First-principles data

crystal & space group & case & measured & theory & remark & result \\
\hline
SrNi2O3 & Cmmm & - & - & r2SCAN & - & ρ 5.463 g/cc; mean nearest-neighbour (NN) spacing 1.981 Å; unit cell dimension a 3.739 Å; b-axis length 11.46 Å; length of lattice vector c 3.590 Å; average distance from the Ni site to its 4 nearest neighbors 1.868 Å \\
Hf2Fe6B & Fm-3m & - & - & r2SCAN & - & formation enthalpy 0.03 eV/atom \\
HfZr2S3Te3 & Cm & at 1.5 GPa & - & r2SCAN+D3(BJ) & - & volume per atom 25.7 Å³/atom \\
NaAg2YCl6 & R3 & - & - & r2SCAN & - & formation enthalpy -1.73 eV/atom \\
C₆H₂Ga₂Cl₂O₄ & P-1 & - & - & HSE06+D3 & - & computed bandgap energy 2.39 eV \\
rhombohedral indium sesquioxide & - & +2.25% [0001]/[1-100] shear strain & - & MACE-MPA-0 (machine-learned potential) & - & strain energy 1.251 meV atom⁻¹; σ_shear 1.339 GPa \\
magnesium mercury zinc telluride (MgHg₂Zn₃Te₆) & Pmm2 & P = 1 GPa & - & HSE06 & - & computed lowest direct band-gap energy E_dir 1.397 eV; harmonic mean of the directional hole effective masses 0.252 mₑ \\
delta-AuSn & P63/mmc & +1% biaxial strain in the (0001) plane & unstrained AuSn (P63/mmc): volume = 22.35 Å³/atom (diffraction) & r2SCAN & - & volume per atom 23.3 Å³/atom \\
ordered Mg₀.₅Hg₀.₂₅Zn₀.₂₅Se₀.₂₅Te₀.₇₅ & Amm2 & - & - & r2SCAN & - & electron effective mass m* 0.11 mₑ \\
Nb₂Mo₅ intermetallic & C2/m & biaxial ε∥ = +1.5%, (001) plane & - & HSE06 & - & volume per atom 16.3 Å³/atom \\
AuSb & P21/m & - & - & WC & doubtful: it relaxed to a cell whose proportions differ from the given one's by over 8% & volume per atom 22.2 Å³/atom \\
Ag₃PO₄ (silver(I) phosphate) & P-43n & biaxially strained by +2.25% in the (001) plane, cell otherwise fixed & unstrained Ag3PO4 (P-43n): refractive index = 1.975 (powder, at 589 nm, grain immersion in index oils) & PBEsol & - & threshold energy for strong absorption (10 per micrometer) 3.402 eV; reflectance (589 nm) 15.11 %; refractive index at 589 nm 2.251; extinction coefficient at 589 nm 0.196; refractive index at 193 nm 1.784; extinction coefficient at 193 nm 0.947 \\